First-principles data

| Formula | Symmetry | Case | Theory | Remark | Result | measured |
|---|---|---|---|---|---|---|
| Na5AuO2Te | P4/mmm, #123 | - | DFT (PBEsol) | - | volume 21 A^3/atom | - |
| Sc2GeSe4 | R-3m, #166 | - | r2SCAN+D3(BJ) | - | volume 26 A^3/atom | - |
| ordered Ga0.75Al0.25As | Amm2, #38 | - | DFT (PBEsol) | - | maximum zone-centre phonon frequency ω_max of the modelled cell 361.7 cm⁻¹ | - |
| Mg4AuCu3 | P4/mmm, #123 | - | DFT (PBEsol) | - | formation enthalpy -0.2 eV/atom | - |
| ZnSiN2 | I-42d | -1.2% biaxial strain in the (001) plane | r2SCAN meta-GGA | - | a-axis lattice constant 4.390 Å; lattice constant c 8.407 Å; ρ_calc 4.979 g cm⁻³; ⟨dNN⟩ 1.814 Å; shortest Si nearest-neighbour distance 1.742 Å; maximum distance from Si to its first-shell neighbors 1.742 Å | - |
| GaAl4N2P3 | I-4m2, #119 | - | r2SCAN meta-GGA | - | lowest ω_opt(Γ) (< 0 if imaginary) 96.97 cm⁻¹ | - |
| ZrNbSiC | P-6m2, #187 | - | r2SCAN-L | - | formation enthalpy -0.7 eV/atom | - |
| InAlWO6 | P-31c, #163 | +1% equibiaxial strain in (0001) | MACE-MPA-0 (machine-learned potential) | - | energy relative to the unstrained structure 2.429 meV atom⁻¹; mean biaxial stress (tension positive) 3.365 GPa | - |
| tungsten(VI) oxide (WO3) | Pbcm, #57 | - | DFT (PBEsol) | - | volume 14 A^3/atom | WO3 (P21/c): volume = 13.22 Å³/atom (diffraction) |
| In7P5Sb2 | R3m, #160 | - | PBEsol+D3(BJ) | doubtful: it includes the strain energy of another functional's geometry | formation enthalpy 0.0 eV/atom | - |
| ordered Mg0.75Zn0.25S | R-3m, #166 | - | HISS+SOC | - | calculated min. direct gap 3.762 eV | - |
| magnesium fluoride (MgF2) | Pbcn, #60 | - | r2SCAN meta-GGA | - | volume 11 A^3/atom | MgF2 (P42/mnm): volume = 10.88 Å³/atom (diffraction) |
| Sr3VBiO8 | R3m, #160 | - | r2SCAN meta-GGA | - | ρ_calc 5.349 g cm⁻³; ⟨dNN⟩ 1.983 Å; a-axis lattice constant 5.884 Å; lattice constant c 20.21 Å; average Bi-site bond length (4 nearest neighbors) 1.965 Å | - |
| Si4C3Ge | I-42m | - | HSE06 hybrid DFT | - | volume 12 A^3/atom | - |
| TiSn3S3Se5 | P3m1 | - | r2SCAN+D3(BJ) | - | compression modulus 35 GPa | - |
| TaAu2Al | P63/mmc, #194 | lattice parameters set to ZrAu2Al values | HSE06 hybrid DFT | - | DOS within ~0.2 eV of EF 0.316 states/eV per atom | - |
| Au2InAlS2Se2 | P1, #1 | - | HISS | - | calculated VBM–CBM gap 2.9 eV | - |
| Nb2MoO8 | P1, #1 | +2.4% equibiaxial strain in (001) | r2SCAN meta-GGA | without LO-TO splitting | highest optical phonon frequency at Γ 957 cm⁻¹ | - |
| BiInO3 | Pna21 | +1.5% biaxial strain in the (010) plane | DFT (PBEsol) | - | energy relative to the unstrained structure 3.156 meV atom⁻¹; mean biaxial stress (tension positive) 2.381 GPa | - |
| Rb2PdClF2Br | Amm2, #38 | - | DFT-LDA | doubtful | CBM effective mass 0.59 m₀ | - |
| TaCo4Al5 | P4/mmm | - | SevenNet-0 (machine-learned potential) | - | volume 13 A^3/atom | - |
| Na2AsF5 | I4mm, #107 | - | GW (G0W0 from LDA) | - | calculated VBM–CBM gap 8.3 eV | - |
| Mo2CoPt5 | Amm2, #38 | - | r2SCAN meta-GGA | - | magnetic moment per atom 0.3 μB/atom | - |
| MoPd3Zn2 | P4/mmm, #123 | - | optB86b-vdW | doubtful: it includes the strain energy of another functional's geometry | formation enthalpy -0.4 eV/atom | - |